First-principles data

rigid-ion Morse (force field) run on Ti3ZrO8 [Cm] finished: V/N = 13 Å^3/atom
PBEsol run on BaSrTi2O6 [P4mm], -1.6% uniaxial strain along [110] finished: strain energy = 3.031 meV per atom, σ (uniaxial, tension positive) = -4.688 GPa
PBE run on Al2Ga3ScN6 [Cm], +0.75% uniaxial strain along [100] finished: longest Ga bond length in the first coordination shell = 2.020 Å, strain averaged over the two transverse directions = -0.197 %
PBEsol run on HgCdS2 [P3m1], -1% uniaxial strain along [0001] finished: strain energy = 0.561 meV per atom, σ (uniaxial, tension positive) = -0.644 GPa
PBE run on AlGa2BN4 [Pm], -3% biaxial strain in the (001) plane finished: me* = 0.36 mₑ
LDA run on OsO3 [Pm-3m] finished: mean Fermi speed = 7.468 10⁵ m/s, G_Hill = 130.7 GPa, polycrystalline Young's modulus (Hill) = 337.6 GPa, elastic stiffness constant C11 = 672.3 GPa, elastic stiffness constant C12 = 68.56 GPa, elastic stiffness constant C44 = 68.70 GPa
r2SCAN run on WVN2 [Imm2], -3% uniaxial strain along [100] finished: V/N = 9 Å^3/atom
PET-MAD-S 1.6 (machine-learned potential) run on ScN [Fm-3m], on the lattice of NbN finished: bulk modulus B = 246 GPa [experiment: ScN (Fm-3m): bulk modulus 221 GPa (powder, synchrotron XRD in a diamond anvil cell to 53.9 GPa)]